Simulation summary

Compound  Space group  Theory  Cell volume per atom [Å³/atom]  experiment
sodium tetrathiophosphate  #31  r2SCAN  25.8  Na3PS4 (P-421c): volume 21.44 Å³/atom (300 K, diffraction)